DFT results

AlGa3O6 in #148 by hybrid DFT (HSE06) -> computed least direct gap 5.42 eV, computed band gap with spin-orbit coupling 5.28 eV; vs observed: Al0.5Ga1.5O3 (alloy, monoclinic beta, C2/m): band gap = 5.15 eV (film, XPS energy loss onset)
ZrRu2Ge in #225 by hybrid DFT (HSE06) -> computed least direct gap 0.71 eV
ScHTe in #187 by hybrid DFT (HSE06) -> computed least direct gap 1.19 eV
alpha-NaVO3 in C2/c by hybrid DFT (HSE06) -> computed least direct gap 4.88 eV; vs observed: band gap = 3.1 eV (powder, 295 K, diffuse reflectance)